DFT results

Formula	Space group	Case	Method	Remark	Result	measured
MgAl2Se2S2	No. 166	(0001) surface plane	r²SCAN+rVV10	-	IP 6.74 eV	-
Mg2ZnO3	No. 71	(001) surface plane	r2SCAN	-	E_surf 1.01 J m⁻²	-
YTiSi	No. 129	helium interstitial	r2SCAN	-	binding energy for single-He insertion -1.21 eV; effective volume of one added helium atom 4.2 Å³; change in total magnetic moment of the cell on adding one He atom 0.14 Bohr magnetons	-
B2 ZrRu	-	(210) surface plane	r²SCAN+rVV10	-	E_surf 2.85 J m⁻²	-
LaGaSi	No. 109	-	r2SCAN	-	total magnetic moment per atom 0.00 Bohr magnetons per atom	-
Pd epilayer grown at 0.05 monolayers/s on a (100)-oriented Pd substrate at 480 K	-	-	PBE hop and exchange barriers with kinetic Monte Carlo	-	share of atoms swapped into the seed layer 0.0 %	-
CsOs2P2	I4/mmm	-	PBE	-	mean atomic volume 23.2 A^3/atom	-
NpGe3	P4/mmm	-	r2SCAN	-	largest local moment 3.35 Bohr magnetons; μ0M 0.00 T; abs(P(EF)) 0.0 %; energy advantage of parallel spin alignment over the best alternative arrangement -121 meV per magnetic atom	-
TlYTe2	No. 164	-	r²SCAN+rVV10	-	mean atomic volume 34.7 A^3/atom	-
Li2PbCl6	C2/m	-	r²SCAN+rVV10	-	E_form -1.46 eV/atom	-
Pd3ThSe4	No. 223	(211) surface plane	r²SCAN+rVV10	-	work function φ 4.72 eV	-
Bi2ThO4Cl2	No. 139	(001) surface plane	r²SCAN+rVV10	-	ionization potential (same functional as the slab calculation) 7.83 eV; EA (slab functional) 5.14 eV	-
ThRu2Si2	I4/mmm	-	PBE	-	total magnetic moment per atom 0.00 Bohr magnetons per atom	-
RaBaO2	No. 59	-	r2SCAN	-	Eb (hydrogenic acceptor) 20.52 meV; effective Bohr radius of a hydrogenic acceptor 5.0 Å; static dielectric constant for point-charge screening 74.4	-
20-nm-thick silicon with 4×10²⁰ P atoms/cm³ on a wafer with 4×10¹⁸ B atoms/cm³ following heat treatment at 1250 °C for 0.001 s	-	-	r²SCAN solubility by mass action in a pair-diffusion simulation	-	active dopant concentration at the surface 30.5 10¹⁹ cm⁻³	-
BaNiSn3	No. 107	(001) surface plane, spin-unpolarized	r2SCAN	-	E_surf 0.75 J m⁻²	-
Si: the Si(001) surface with 1 F, 1 Si and 1 H added, structure 16b5d8	-	-	our DFT code (PBEsol)	-	E − E_start -0.71 eV	-
LaZrGe	I4/mmm	-	r²SCAN+rVV10	-	mean atomic volume 25.7 A^3/atom	-
YIr2Si2	No. 129	compare: structure	LDA	-	computed Eg (LDA) 0.00 eV	band gap 0 eV (a metal, no gap)
GaN: GaN with 1 C, 1 Ga and 1 O added, and 2 N removed, in charge state +1, structure 40de58	-	-	our DFT code (PBEsol)	-	E − E_start 0.38 eV	-
NV⁻ in 3C-SiC	-	-	VASP (PBE)	-	spin-Hamiltonian parameter D 1680 MHz; E 2.22 MHz	-
WC/HfO2 (2.8 nm)/SiO2 (0.4 nm) gate stack with 1 N in the oxygen plane and 2 Mo plus 2 Pt in the contact plane	-	-	PBEsol interface line-up with HSE06 oxide band edges	-	effective work function 4.98 eV	-
GaP, doped with 10^17.24 cm⁻³ Zn, grown at 650 °C with anion share 0.5	-	-	VASP (PBEsol with hybrid band edges)	in holes, at the solubility limit	doping limit in cm⁻³ (log10) 18.53	-
La2YGaO6	No. 148	-	r2SCAN	-	E_form -3.31 eV/atom	-